DFT results

As measured, C6H5Cu2N5 (P21/c) has a volume of 11.68 Å³/atom (100 K, diffraction). When C$_6$H$_5$Cu$_2$N$_5$ (P2$_1$/c) is calculated with r2SCAN+rVV10, the V/N is 10.9 Å3/atom.
We ran r2SCAN+U on BiMg$_2$MnO$_6$ (Cmcm) and found that its V/N is 13.1 Å3/atom.
When NaTl2BiF6 (P21/c) is calculated with r2SCAN, the V/N is 17.9 Å3/atom.
We ran r2SCAN on VPd$_5$Al (P4/mmm) and found that its V/N is 15.2 Å3/atom.
We ran r2SCAN on Hf3Cu6Ga5 (Immm) and found that its V/N is 14.8 Å3/atom.
When ScPO4 (I41/amd) is measured, the volume is 10.50 Å³/atom (diffraction). We ran r2SCAN on zircon-type ScPO4 (I41/amd) and found that its V/N is 10.5 Å3/atom.
We ran r2SCAN on YMg$_{14}$Nb (Amm2) and found that its V/N is 23.0 Å3/atom.
When ScCuGa$_2$ (Pnma) is calculated with r2SCAN, the V/N is 15.9 Å3/atom.
When Cs8Br3Cl4F (C2/m) is calculated with r2SCAN+rVV10, the V/N is 41.8 Å3/atom.
We ran r2SCAN+rVV10 on Sn$_8$Te$_4$Se$_3$S (R$\bar{3}$m) and found that its V/N is 28.8 Å3/atom.
We ran r2SCAN+rVV10 on UO$_2$Cl$_2$·H$_2$O (P2$_1$/m) and found that its V/N is 16.8 Å3/atom.
Experimentally, Y2Rh3Sn5 (Cmc21) has a volume of 20.57 Å³/atom (diffraction). We ran r2SCAN on Y2Rh3Sn5 (Cmc21) and found that its V/N is 21.0 Å3/atom.
We ran r2SCAN on ScCu$_2$P$_2$ (P$\bar{3}$m1) and found that its V/N is 15.4 Å3/atom.
When RbNa$_3$Be$_4$Cl$_{12}$ (R32) is calculated with r2SCAN+rVV10, the V/N is 26.1 Å3/atom.
When Mg$_4$Pd$_4$Si$_3$ (C2/c) is calculated with r2SCAN, the V/N is 16.6 Å3/atom.
When PbInSeI (R3m) is calculated with r2SCAN+rVV10, the V/N is 34.2 Å3/atom.
Measurements on (NH4)2VF5 (Pnma) find a volume of 8.23 Å³/atom (93 K, diffraction). When (NH$_4$)$_2$VF$_5$ (Pnma) is calculated with r2SCAN+U+rVV10, the V/N is 8.0 Å3/atom.
We ran r2SCAN on Eu$_3$Os$_2$O$_{10}$ (C2/m) and found that its V/N is 12.5 Å3/atom.
When La6SiP4 (Cmcm) is calculated with r2SCAN+rVV10, the V/N is 29.1 Å3/atom.
We ran r2SCAN+rVV10 on Sc$_2$HfTe$_4$ (C2/m) and found that its V/N is 27.8 Å3/atom.
When RbLiAc$_2$S$_4$ (Cmcm) is calculated with r2SCAN+rVV10, the V/N is 29.3 Å3/atom.
We ran r2SCAN on Ag$_{14}$ZnSb (Amm2) and found that its V/N is 17.6 Å3/atom.
When AgCuScSe3 (Cmcm) is calculated with r2SCAN+rVV10, the V/N is 20.3 Å3/atom.
When ordered Sr0.5Ca0.5In2O4 (R3m, no. 160) is calculated with r2SCAN, the V/N is 14.7 Å3/atom.
When ScRhPtSn (I$\bar{4}$m2) is calculated with r2SCAN, the V/N is 16.9 Å3/atom.
We ran r2SCAN+U on RbMn4O8 (C2/m) and found that its V/N is 11.0 Å3/atom.
When Sc$_2$PTe (R$\bar{3}$m) is calculated with r2SCAN, the V/N is 21.9 Å3/atom.
Experimentally, KB21H18 (C2) has a volume of 9.38 Å³/atom (diffraction). When KB$_{21}$H$_{18}$ (C2) is calculated with r2SCAN, the V/N is 9.4 Å3/atom.
We ran r2SCAN on LaRhPdP$_2$ (P4/nmm) and found that its V/N is 17.5 Å3/atom.
Experimentally, MgF2 (P42/mnm) has a volume of 10.73 Å³/atom (diffraction). We ran r2SCAN on MgF$_2$ (I4$_1$/amd) and found that its V/N is 12.0 Å3/atom.
We ran r2SCAN on VCrGeC (P$\bar{3}$m1) and found that its V/N is 11.9 Å3/atom.
We ran r2SCAN on PrInO$_3$ perovskite and found that its V/N is 13.9 Å3/atom.